Task: estimate the DFT-LDA result for ordered MgHf0.5Zr0.5O3 (#123) (remark: doubtful: it includes the strain energy of another functional's geometry).
Answer: formation energy -2.99 eV/atom

Task: estimate the DFT (PBEsol) result for hcp titanium.
Answer: density 4.763 g/cm³, mean distance to the nearest neighbour 2.840 Å, lattice constant a 2.897 Å, lattice constant c 4.591 Å and mean distance from the Ti site to its 12 nearest neighbours 2.869 Å
As measured, it has a density of 4540 kg/m³ (at STP) and a = 2.951 Å (alpha, hcp, powder, XRD).

Q: What does DFT (PBE) give for zircon-type calcium chromate ((001)-plane biaxial strain: +1.5%)?
A: The volume is 14.5 Å³/atom.
Experiment gives unstrained CaCrO4 (I41/amd) a volume of 13.89 Å³/atom (diffraction).

Task: estimate the r2SCAN+D3(BJ) result for rutile tin dioxide (#136).
Answer: lowest optical phonon at the zone centre (negative if imaginary) 112.7 cm⁻¹